{"formula": "triclinic PbBiVO₅", "sg": "#2", "xc": "DFT-r2SCAN", "bulk over shear modulus": 1.32, "longitudinal sound speed [km/s]": 2.58, "transverse sound speed [km/s]": 1.58, "mean sound speed [km/s]": 1.75, "Debye temperature [K]": 206, "minimum lattice thermal conductivity [W/(m K)]": 0.50}
{"formula": "monoclinic YCI", "sg": "#12", "xc": "r2SCAN+rVV10", "elastic constant (C44) [GPa]": 8.2, "elastic constant (C55) [GPa]": 9.9, "elastic constant (C66) [GPa]": 17.5, "elastic constant (C15) [GPa]": -2.6, "elastic constant (C25) [GPa]": 0.5, "elastic constant (C35) [GPa]": 0.1}
{"formula": "tetragonal AgGa₈Al₅", "sg": "#82", "xc": "DFT-r2SCAN", "width of hyperbolic range [eV]": 0.00, "mean interband ε2 from 800 to 2500 nm": 105}
{"formula": "GaCrSe3", "sg": "Cmc21", "xc": "r2SCAN+rVV10", "energy of formation [eV per atom]": -0.77}
{"formula": "tetragonal TiVZn₆", "sg": "#123", "xc": "DFT-r2SCAN", "volume [Å³ per atom]": 14.3}
{"formula": "triclinic Li₆Ir₂O₇", "sg": "#2", "xc": "DFT-r2SCAN", "electrons per atom (filled shells, Ir 5d)": 6.7, "band centre from the valence band top (filled shells, Ir 5d) [eV]": -4.08, "electrons per atom (filled shells, O 2p)": 5.1, "band centre from the valence band top (filled shells, O 2p) [eV]": -4.23}
{"formula": "Sr7Sn(BO3)6", "sg": "R-3", "xc": "GW (G0W0 from r2SCAN)", "calculated least direct gap [eV]": 6.96, "quasiparticle weight at valence top": 0.79, "quasiparticle weight at conduction bottom": 0.85, "calculated band gap with spin-orbit coupling [eV]": 6.90, "calculated least direct gap with spin-orbit coupling [eV]": 6.97}
{"formula": "monoclinic C₈H₁₈N₃S₃V", "sg": "#4", "xc": "DFT-HSE06", "calculated band gap [eV]": 3.17}
{"formula": "Rh2CuBi", "sg": "Fm-3m", "xc": "DFT-r2SCAN", "electrons per atom (filled shells, Rh 4d)": 8.5, "band centre from the Fermi level (filled shells, Rh 4d) [eV]": -2.64, "electrons per atom (filled shells, Cu 3d)": 9.8, "band centre from the Fermi level (filled shells, Cu 3d) [eV]": -2.61, "electrons per atom (filled shells, Bi 6s)": 1.6, "band centre from the Fermi level (filled shells, Bi 6s) [eV]": -12.36}
{"formula": "β-bismuth tantalate", "xc": "DFT-r2SCAN", "elastic constant (C44) [GPa]": 48.9, "elastic constant (C55) [GPa]": 77.0, "elastic constant (C66) [GPa]": 61.2, "elastic constant (C14) [GPa]": 8.4, "elastic constant (C15) [GPa]": 14.5, "elastic constant (C16) [GPa]": 21.6}
{"formula": "Ba2MnPt3Sn4", "sg": "P-4m2", "xc": "DFT-r2SCAN", "field gradient Vzz (Ba) [×10²¹ V/m²]": 3.74, "field gradient's asymmetry (Ba)": 0.42, "quadrupole coupling size (Ba) [MHz]": 21.4, "highest NQR line (Ba) [MHz]": 11.0, "field gradient Vzz (Mn) [×10²¹ V/m²]": 0.67, "field gradient's asymmetry (Mn)": 0.00}
{"formula": "hexagonal SrCo₂Si", "sg": "#194", "xc": "DFT-r2SCAN", "colour CIELAB (L*)": 74, "colour CIELAB (a*)": -2, "colour CIELAB (b*)": -4, "colour CIELAB (C*)": 4}
{"formula": "Cu6AsSe2", "sg": "C2/c", "xc": "DFT-r2SCAN", "mean Bader basin volume (Cu) [Å³]": 13.0, "mean Bader basin volume (As) [Å³]": 19.0, "mean Bader basin volume (Se) [Å³]": 23.7}
{"formula": "monoclinic CuTe₂Br", "sg": "#14", "xc": "r2SCAN+rVV10 shifted to the HSE06 gap", "calculated onset above band gap [eV]": 0.36, "onset of direct absorption at 10 per μm [eV]": 1.80, "direct absorption at 589 nm [per μm]": 21, "efficiency of an ideal solar cell 0.5 μm thick by direct absorption [%]": 22.1}
{"formula": "trigonal bismuth(III) selenide", "sg": "#164", "xc": "r2SCAN+rVV10", "bulk over shear modulus": 2.05, "longitudinal sound speed [km/s]": 2.73, "transverse sound speed [km/s]": 1.48, "mean sound speed [km/s]": 1.66, "Debye temperature [K]": 159, "minimum lattice thermal conductivity [W/(m K)]": 0.33, "lab value": "Bi2Se3 (R-3m): Debye temperature = 182 K (calorimetric, low-temperature specific heat)"}
{"formula": "rhombohedral NaBa₃PaO₆", "sg": "#167", "xc": "DFT-r2SCAN", "electron density of states mass [m_e]": 32, "effective density of conduction states at 300 K [per cm³]": 4.4e+21, "distance to the next conduction band [eV]": 0.00, "hole mass [m_e]": 6.1, "hole density of states mass [m_e]": 13, "effective density of valence states at 300 K [per cm³]": 1.2e+21}